Computed values

At the GGA-PBE level, NaCl-type indium arsenide (remark: without LO-TO splitting) shows a top zone-centre optical mode of 108 cm^-1. Experimentally, InAs (F-43m) has a highest zone-centre phonon of 214.8 cm⁻¹.

At the SevenNet-0 (machine-learned potential) level, Ti$_{4}$TeO$_{3}$ (space group P$\bar{6}$m2) shows an incompressibility of 163 GPa.

According to PET-OMat-S (machine-learned potential), MnZr2Al (space group Fm-3m) has an incompressibility of 125 GPa.

According to GGA-PBE, GaAl3N4 (space group Pm) (Pm order with 33% unlike pairs) has a ΔE relative to the Pmc21 ordered structure (42% unlike pairs) of 1.621 meV atom⁻¹.

According to GGA-PBE, rock-salt ZnO (space group Fm-3m) (+1% biaxial strain in the (111) plane) has a static dielectric constant ε$_{0}$ of 33.5. Measurements on unstrained ZnO (P63mc) find a static permittivity of 8.75.

At the GGA-PBE level, ZnCo$_{2}$Se$_{4}$ (space group Fd$\bar{3}$m) shows a formation energy from the elements of -0.38 eV per atom.

According to r2SCAN+D3(BJ), KI (space group Fm-3m) (at 1.5 GPa) has an average volume per atom of 39.4 Å^3/atom. Experimentally, KI (Fm-3m) at ambient pressure has a volume of 44.09 Å³/atom (diffraction).

At the SevenNet-l3i5 (machine-learned potential) level, Sr$_{2}$CaRu$_{3}$O$_{9}$ (space group P4/mmm) shows an elastic tensor component C$_{44}$ of 50.52 GPa, a ν$_{H}$ of 0.345, a v$_{L}$ (polycrystal) of 6.142 km s⁻¹, a polycrystalline transverse sound velocity of 2.987 km s⁻¹ and a θ$_{D}$ from elastic constants of 430.9 K.